formula	space group	case	method	remark	result	measured
In2GaAlAs4	#8	-	DFT-LDA	-	V/N 25.1 A^3/atom	-
TiCoNiAl2	Pc	2 + 2 superlattice	DFT (PBEsol)	-	volumetric mass density 5.564 g/cm^3; average nearest-neighbour interatomic distance 2.457 Å; lattice constant a 10.17 Å; lattice constant b 5.492 Å; unit-cell parameter c 4.749 Å; β angle of the conventional unit cell 98.90 °	-
MoPt2Pd2	#12	-	WC	-	electronic DOS in a window of about ±0.4 eV centered on the Fermi energy 0.822 states/eV per atom	-
TaNbV2Cr2	#44	superlattice with 1/1 periodicity	SevenNet-l3i5 (machine-learned potential)	-	V/N 14.6 A^3/atom	-
Ti2Fe2Ir2AlGa	#115	superlattice with 2/2 periodicity	HSE06 hybrid DFT	-	heat of formation -0.71 eV/atom	-
LaV2Si2C	#123	-	r2SCAN meta-GGA	-	V/N 15.5 A^3/atom	-
TlSb2	#191	-	DFT (PBEsol)	-	electronic DOS in a window of about ±0.4 eV centered on the Fermi energy 0.492 states/eV per atom	-
AlInSe2	#123	superlattice with 1/1 periodicity	HSE06 hybrid DFT	-	heat of formation -0.40 eV/atom	-
CrP	P63/mmc	-	vdW-DF2	doubtful: it includes the strain energy of another functional's geometry	heat of formation -0.16 eV/atom	CrP (Pnma): formation enthalpy = -124.2 kJ/mol (298.15 K, chemical vapour transport equilibria)
UPS	#129	-	OFR2	-	net magnetization 0.70 μB per atom	saturation moment per atom = 0.3433 μB (single crystal, 20 K, vibrating-sample magnetometry)
Ti3Ge	#223	-	SCAN+rVV10	-	electronic DOS in a window of about ±0.4 eV centered on the Fermi energy 1.329 states/eV per atom	-
Cs2AuCuSe2	#12	-	DD-r2SCANH	-	calculated bandgap energy 3.35 eV	-
HfNbSe2Te2	#156	-	r2SCAN+rVV10	-	electronic DOS in a window of about ±0.4 eV centered on the Fermi energy 0.428 states/eV per atom; isotropic shear modulus μ (Hill approximation) 23.45 GPa; modulus of elasticity (Hill average) 56.92 GPa; C11 101.3 GPa; C12 19.88 GPa; C13 11.57 GPa	-
NbMoAs4	P2/m	1 + 1 superlattice	MACE-MPA-0 (machine-learned potential)	-	heat of formation -0.41 eV/atom	-
MnVRh2	#123	superlattice with 2/2 periodicity	HSE06 hybrid DFT	not the ground state	net magnetization 1.05 μB per atom	-
Hf4GaGe	#125	superlattice with 1/1 periodicity	rMS-RPBEl	doubtful: it includes the strain energy of another functional's geometry	heat of formation -0.58 eV/atom	-
Co2FeAl	Fm-3m	-	DFT (PBEsol)	-	electronic DOS in a window of about ±0.4 eV centered on the Fermi energy 0.478 states/eV per atom; spin polarization near the Fermi level -10.23 %; largest single-site spin moment (m_max) 2.690 μB; E_MCA (positive: easy axis, negative: easy plane) 0.000 meV/atom; volumetric magnetocrystalline anisotropy Kmc (positive for easy axis, negative for easy plane) 0.000 MJ/m³; local orbital moment on the most magnetic species 0.050 μB	CoFe0.5Al0.5 (Pm-3m): ordered moment = 2.68 μB (film, 10 nm, for Fe, 300 K, XMCD sum rules)
Fe4PtNi	#191	-	DFT (PBEsol)	-	V/N 11.4 A^3/atom	-
SnPbTe2	#129	superlattice with 2/2 periodicity	DFT (PBEsol)	-	V/N 32.3 A^3/atom	-
Hf3Ti3Al2	#25	superlattice with 1/1 periodicity	r2SCAN meta-GGA	-	electronic DOS in a window of about ±0.4 eV centered on the Fermi energy 0.853 states/eV per atom	-
copper germanium sulphide	#44	-	DFT-LDA	doubtful: it includes the strain energy of another functional's geometry	heat of formation -0.44 eV/atom	Cu2GeS3 (Cc): formation enthalpy = -226 kJ/mol (298 K, EMF)
NiAs-type aluminium arsenide	-	-	r2SCAN meta-GGA	-	electronic DOS in a window of about ±0.4 eV centered on the Fermi energy 0.188 states/eV per atom	-
ScCuSi	#62	-	DFT (PBEsol)	-	electronic DOS in a window of about ±0.4 eV centered on the Fermi energy 0.437 states/eV per atom	-
Y4AgAuMg2	#129	superlattice with 2/2 periodicity	PET-OMat-S (machine-learned potential)	-	K0 54 GPa	-
ZnCoPd6	#164	superlattice with 2/2 periodicity	optPBE-vdW	doubtful: it includes the strain energy of another functional's geometry	heat of formation -0.09 eV/atom	-
K6OSeS	#164	superlattice with 2/2 periodicity	DFT (PBEsol)	-	C33 37.08 GPa; C44 13.22 GPa; median photon energy hν for optical transitions 5.550 eV; Voigt-Reuss-Hill Poisson ratio ν_VRH 0.250; speed of sound (longitudinal, polycrystalline) 3.949 km s⁻¹; polycrystalline transverse sound velocity 2.279 km s⁻¹	-
1T-tantalum(IV) selenide	-	-	r2SCAN+D3(BJ)	-	V/N 22.0 A^3/atom	TaSe2 (P63/mmc): volume = 21.58 Å³/atom (diffraction)
YNi	P63/mmc	-	SevenNet-0 (machine-learned potential)	-	heat of formation -0.39 eV/atom	-
MgZr2In	#123	-	BLYP	doubtful: it includes the strain energy of another functional's geometry	heat of formation -0.15 eV/atom	-
LiNbO3-type zinc metagermanate	-	-	HSE06 hybrid DFT	-	calculated bandgap energy 3.63 eV	-
BaSrNi2Sn2	#11	superlattice with 2/2 periodicity	r2SCAN meta-GGA	-	V/N 26.5 A^3/atom	-
CdHgSn2Se2	#51	superlattice with 2/2 periodicity	DFT (PBEsol)	-	calculated bandgap energy 0.00 eV	-